First-principles data

| Compound | Symmetry | Case | Functional | Remark | Result | experimental value |
|---|---|---|---|---|---|---|
| Cd3Hg5O8 | P1 | - | r2SCAN+D3(BJ) | - | distance from cadmium to the furthest atom in its first coordination sphere 2.475 angstrom | - |
| CsBiS2 | R3m | - | HSE06 | - | enthalpy of formation -0.79 eV/atom | - |
| CoAu6Al | P4/mmm | - | TM | not the ground state | max. atomic spin moment m_s 1.908 Bohr magnetons | - |
| AlGa6N3As4 | Imm2 | - | HSE06 | - | theoretical direct gap E_g,dir 0.405 eV | - |
| CrVZrN3 | P3m1 | - | OFR2 | doubtful | magnetic moment 0.22 μ_B/atom | - |
| In2Pt3CuCe4 | Amm2 | - | r²SCAN | - | enthalpy of formation -0.90 eV/atom | - |
| Al4Ni2IrRu | Pmm2 | - | PET-OMat-S (machine-learned potential) | - | enthalpy of formation -0.74 eV/atom | - |
| AlB2-type MnB2 | P6/mmm | - | PBEsol | not the ground state | average volume per atom 7.3 Å³/atom | volume = 7.92 Å³/atom (diffraction) |
| Al8Ti | I4/mmm | - | PET-OMat-S (machine-learned potential) | - | B_0 89 GPa | - |
| Hf2VSSe5 | Cm | - | r²SCAN | doubtful: it includes the strain energy of another functional's geometry | enthalpy of formation -1.32 eV/atom | - |
| Ga2In2P3As | Cmm2 | P1 order | GW (G₀W₀@PBE) | - | theoretical energy band gap 1.29 eV | - |
| BiSbO2Se | Cmmm | - | HSE06 | - | theoretical energy band gap 0.56 eV | - |
| LiAgCrO4 | I-4 | +1.2% uniaxial strain along [001] | PBEsol | - | optical absorption threshold at 10 per micron 1.833 eV; reflectivity R(λ = 589 nm) 31.33 %; refractive index n (λ = 589 nm) 3.085; imaginary refractive index (589 nm) 1.133; refractive index n (λ = 193 nm) 1.751; imaginary refractive index (193 nm) 1.012 | - |
| C8H7SbTe2 | P2_1 | - | vdW-DF2 | - | theoretical energy band gap 0.71 eV | - |
| hafnium germanate | Pmmn | - | LAK | doubtful: it includes the strain energy of another functional's geometry | enthalpy of formation -2.65 eV/atom | - |
| gallium bismide | I4/m | under 2 GPa | PBEsol | doubtful | DOS within ~0.2 eV of E_F 0.463 states/eV per atom | - |
| zirconium(IV) molybdate | P-3m1 | under 4.5 GPa | r2SCAN+rVV10 | - | theoretical energy band gap 3.42 eV | - |
| SnIr4Sc2Ge | P4/nmm | - | LDA (VWN) | doubtful | DOS within ~0.4 eV of E_F 0.203 states/eV per atom | - |
| tetragonal scheelite bismuth orthovanadate | - | - | HSE06 | - | enthalpy of formation -2.00 eV/atom | - |
| Al4CuCaGe2 | R-3m | - | HSE06 | - | DOS within ~0.2 eV of E_F 0.157 states/eV per atom | - |
| Ti3Ru4 | I4/mmm | - | LDA (VWN) | - | DOS within ~0.2 eV of E_F 1.103 states/eV per atom | - |
| Fe3N2 | R-3c | 120° spin configuration | HSE06 | - | max. atomic spin moment m_s 2.727 Bohr magnetons | - |
| Co4FeNi5 | P4/mmm | - | PBEsol | - | average volume per atom 10.7 Å³/atom | - |
| Au2Ni7 | P-62m | - | r²SCAN | without LO-TO splitting | highest Γ-point phonon frequency 276 1/cm | - |